Task: estimate the PBEsol result for tetragonal Ni2B (dinickel boride) (I4/mcm).
Answer: average volume per atom 8 A^3/atom
In experiments on Ni2B (I4/mcm), the volume is 8.82 Å³/atom (diffraction).

Q: What does SevenNet-l3i5 (machine-learned potential) give for cubic In2Sc6CN (Fm-3m)?
A: The average volume per atom is 18 A^3/atom.

Task: estimate the PBE result for trigonal In2AsSb (P3m1).
Answer: average volume per atom 33 A^3/atom

Q: What does LDA give for zinc-blende aluminum antimonide?
A: The average volume per atom is 28 A^3/atom.
In experiments on AlSb (F-43m), the volume is 28.86 Å³/atom (diffraction).

Task: estimate the PET-OMat-S (machine-learned potential) result for tetragonal AlInSb2 (I-42d).
Answer: average volume per atom 33 A^3/atom

Task: estimate the PBE result for fcc lanthanum trihydride.
Answer: average volume per atom 11 A^3/atom

Task: estimate the PBEsol result for Zn2C (P42/mnm).
Answer: average volume per atom 12 A^3/atom

Q: What does PET-MAD-S 1.6 (machine-learned potential) give for trigonal GaInBAs3 (P3m1)?
A: The average volume per atom is 21 A^3/atom.

Task: estimate the MACE-MPA-0 (machine-learned potential) result for orthorhombic VZr2HfN4 (Cmmm).
Answer: average volume per atom 11 A^3/atom

Task: estimate the PBEsol result for cubic SnAuLi2 (F-43m).
Answer: average volume per atom 17 A^3/atom
Experiment gives it a volume of 16.68 Å³/atom (diffraction).

Task: estimate the PBE+D3(BJ) result for monoclinic Zn2MgSi3N6 (Cm).
Answer: average volume per atom 11 A^3/atom

Q: What does MEAM (force field) give for monoclinic Ni3Pt2 (C2/m)?
A: The average volume per atom is 13 A^3/atom.

Task: estimate the PBE result for monoclinic TaPO5 (C2/c).
Answer: average volume per atom 13 A^3/atom
As measured, TaPO5 (P21/c) has a volume of 14.08 Å³/atom (diffraction).

Task: estimate the PBE+D3(BJ) result for β-gallium(II) sulfide (P6_3/mmc).
Answer: average volume per atom 21 A^3/atom
In experiments on GaS (P63/mmc), the volume is 21.57 Å³/atom (diffraction).

Q: What does MACE-MPA-0 (machine-learned potential) give for trigonal SnSi5 (P3m1)?
A: The average volume per atom is 23 A^3/atom.

Task: estimate the PBEsol+D3(BJ) result for GaAlAs2 (Pmn21).
Answer: average volume per atom 22 A^3/atom